Calculated properties

According to B3PW91, CdGaSbTe (R3m) (+2.25% biaxial strain in the (0001) plane, other dimensions held) has a computed bandgap energy of 0.5 eV.
At the PET-OMat-S (machine-learned potential) level, the Hf-V compound HfV5 (Cmmm) shows a bulk modulus K of 142 GPa.
According to optB88-vdW, B2Al2N3As (Pmm2) has a DOS within ~0.2 eV of EF of 0.168 states/eV per atom.
At the r²SCAN-L level, the Ag-Cu-In compound AgCu3In2 (P3m1) shows a ΔEf of 0.2 eV per atom.
According to LDA, Cs2PdC2 (cesium palladium carbide) (P-3m1) has a computed bandgap energy of 1.7 eV.
At the vdW-DF3-opt1 level, SrTiP2O8 (P-3) shows an electron effective mass m* of 3.86 m_e.
According to HSE06, BiFeB2O6 (R-3) (on the lattice of YFeB2O6) has a max. atomic spin moment ms of 4.210 μ_B.
According to r²SCAN+D3(BJ)-ATM, geikielite (MgTiO3) (R-3) has a one-third of the trace of the high-frequency dielectric tensor of 4.385, a long-wavelength refractive index n∞ averaged over polarisation directions of 2.094 and a linear birefringence (e-ray index minus o-ray index) of -0.272. In the lab, it shows a refractive index of 2.19 (geikielite (hexagonal), mean index).
At the PET-OMat-S (machine-learned potential) level, AgGaSe2 (silver gallium selenide) (P-4m2) (+2.4% uniaxial strain along [110], other dimensions held) shows a strain energy of 2.798 meV atom⁻¹ and a stress along the uniaxial loading direction (positive for tension) of 1.433 GPa.
According to r²SCAN, Hf2C (hafnium carbide) (Fd-3m) has a length of lattice vector a of 9.230 Å, a density ρ of 12.47 g/cm^3 and an average distance from each atom to its closest neighbor of 2.257 Å.
At the HSE06+D3 level, H2As2ZrO6 (P-3) shows a computed bandgap energy of 6.4 eV.
At the SevenNet-0 (machine-learned potential) level, ScGaAl3As5 (scandium gallium aluminum arsenide) (Imm2) (remark: without LO-TO splitting) shows a highest-frequency Γ mode without LO–TO splitting of 338 cm^-1.
At the HSE06 level, Fr2K2OCl2 (I4/mmm) shows a mean atomic volume of 35 Å³/atom.
According to HSE06, AgTeO3 (P2_1/m) has a ΔEf of -0.7 eV per atom.
According to SevenNet-l3i5 (machine-learned potential), the Hf-Ru-Cu compound Hf3Ru2Cu (P4/mmm) has an arithmetic mean of the Voigt and Reuss shear moduli of 34.01 GPa, an isotropic Young's modulus in the Voigt–Reuss–Hill (VRH) scheme of 95.30 GPa, a second-order elastic constant C11 of 206.0 GPa, a second-order elastic constant C12 of 140.1 GPa, a second-order elastic constant C13 of 138.6 GPa and a second-order elastic constant C33 of 200.2 GPa.
At the PBEsol level, NaCl-type ScS shows a mean atomic volume of 17 Å³/atom. In experiments on it, the volume is 17.23 Å³/atom (diffraction).
At the PBEsol level, Ba2Zn2SnAs (barium zinc tin arsenide) (P-6m2) shows a minimum optical phonon frequency ω_min at the Γ point (imaginary modes negative) of 37.33 cm^-1.
At the optPBE-vdW level, the Be-Hf compound Be5Hf (P6/mmm) shows a mean atomic volume of 10 Å³/atom.
According to WC, MgCdCo2O4 (magnesium cadmium cobalt oxide) (R3m) (remark: not the ground state) has a DOS within ~0.2 eV of EF of 0.722 states/eV per atom, a spin polarisation of the electronic states near the Fermi level of -92.37 % and a max. atomic spin moment ms of 2.565 μ_B.
According to PET-MAD-S 1.6+D3(BJ) (machine-learned potential), Ca3Cd2Cu2As4 (calcium cadmium copper arsenide) (P-3m1) (-0.75% biaxial strain in the (11-20) plane) has a minimum optical phonon frequency ω_min at the Γ point (imaginary modes negative) of 51.06 cm^-1.
At the PBEsol+D3(BJ) level, LiSrSb (P-6m2) (remark: doubtful: the gap is so narrow that the bands may be inverted) shows a harmonic average of the effective mass of holes over crystal directions of 0.395 m_e.
At the PBEsol level, Zr4V4Al3Ga (Amm2) shows a bulk modulus K of 134 GPa.
According to r²SCAN, Al3N2P (Imm2) (-1.6% biaxial strain in the (001) plane) has a length of lattice vector a of 3.270 Å, a b lattice parameter of 9.918 Å, a length of lattice vector c of 4.763 Å, a density ρ of 3.009 g/cm^3, an average distance from each atom to its closest neighbor of 1.966 Å and a shortest Al nearest-neighbour distance of 1.905 Å.
At the r²SCAN level, CsK3Cl4 (Cmmm) shows a minimum optical phonon frequency ω_min at the Γ point (imaginary modes negative) of 45.09 cm^-1.
According to PBEsol, the Al-Zr-Zn compound AlZrZn2 (Amm2) has a DOS within ~0.2 eV of EF of 0.536 states/eV per atom, a ⟨vF⟩ of 4.567 10⁵ m/s, a directionally averaged bare plasma frequency of 4.648 eV and a directionally averaged resistivity–mean free path product of 12.31 10⁻¹⁶ Ω m².
At the r²SCAN level, Bi2Te2O7 (C2/m) (+2% uniaxial strain along [100]) shows a maximum first-shell bond length around tellurium of 2.233 Å and a mean lateral strain ε_lat of -0.878 %.
At the r²SCAN level, RbTaF6 (Fm-3m) shows a minimum optical phonon frequency ω_min at the Γ point (imaginary modes negative) of 16.24 cm^-1, a one-third of the trace of the high-frequency dielectric tensor of 1.656, a long-wavelength refractive index n∞ averaged over polarisation directions of 1.287 and a linear birefringence (e-ray index minus o-ray index) of 0.000.
At the r²SCAN level, the Cs-K-In-Pb compound CsKIn2Pb2 (P4mm) (+1.12% shear strain between [100] and [001]) (remark: without LO-TO splitting) shows a highest-frequency Γ mode without LO–TO splitting of 127 cm^-1.
According to PBEsol, Sr2Al2O5 (strontium aluminum oxide) (C2/m) has a Debye temperature from elastic wave velocities of 548.2 K.
At the MACE-MPA-0 (machine-learned potential) level, the Nb-Ti-Mo compound Nb3TiMo4 (P4/mmm) (remark: without LO-TO splitting) shows a highest-frequency Γ mode without LO–TO splitting of 261 cm^-1.
According to WC, VCu (P4/mmm) (remark: doubtful) has a DOS within ~0.2 eV of EF of 1.059 states/eV per atom.
At the r²SCAN level, the Nb-Ta-Mo compound NbTa2Mo (F-43m) (on the lattice of NbW2Mo) shows a DOS within ~0.2 eV of EF of 0.965 states/eV per atom, a directionally averaged bare plasma frequency of 8.956 eV and a directionally averaged resistivity–mean free path product of 4.778 10⁻¹⁶ Ω m².